Formula	Case	Functional	Remark	Magnetocrystalline anisotropy (positive for an easy axis) [meV/atom]	Magnetocrystalline anisotropy per volume (positive for an easy axis) [MJ/m³]	observed
L10 CoPt	+3% (001) biaxial strain	GGA-PBEsol	doubtful	0.186	2.248	unstrained CoPt (P4/mmm): magnetic anisotropy constant = 4.9 MJ/m³